Simulation summary

According to PBE+D3(BJ), MoWS2Se2 (Pm) ((001) plane strained biaxially by +1%) has a calculated energy gap of 0.7 eV. As measured, MoWS2Se2 (alloy, P63/mmc) has an optical gap of 1.74 eV (nanostructure, UV-Vis absorbance).